DFT results

When LaPtSi (P6̄m2, No. 187) is calculated with r2SCAN, the ρ(300 K) is 49.9 μΩ cm. In experiments on LaPtSi (I41md), the resistivity is 230 μΩ cm (polycrystal, 300 K, four-probe a.c. bridge).
We ran PBEsol on MgGa₂ (Imma, No. 74) and found that its ρ(300 K) is 18.2 μΩ cm.
We ran PBEsol on AuIn (P63/mmc) and found that its ρ(300 K) is 10.7 μΩ cm.
When ZrNiPd₂ (P4/mmm, No. 123) is calculated with r2SCAN, the ρ(300 K) is 21.6 μΩ cm.
When ScAl₂C₂ (P3̄m1, No. 164) is calculated with r2SCAN, the ρ(300 K) is 19.5 μΩ cm.
When L21 ScNi₂Al is calculated with PBEsol, the ρ(300 K) is 13.0 μΩ cm.
When LuSiS (P4/nmm) is calculated with PBEsol, the ρ(300 K) is 17.8 μΩ cm.
We ran r2SCAN on Mg₂CdIn (P4/mmm, No. 123) and found that its ρ(300 K) is 5.6 μΩ cm.
When LuScIr₂ (Fm3̄m, No. 225) is calculated with PBEsol, the ρ(300 K) is 4.2 μΩ cm.
When Ni₂HfSb (P6₃/mmc, No. 194) is calculated with r2SCAN, the ρ(300 K) is 47.8 μΩ cm.
When LaRu₂GeSi (I4mm, No. 107) is calculated with PBEsol, the ρ(300 K) is 16.4 μΩ cm.
We ran PBEsol on SrCo₂GeSi (I4mm, No. 107) and found that its ρ(300 K) is 17.4 μΩ cm.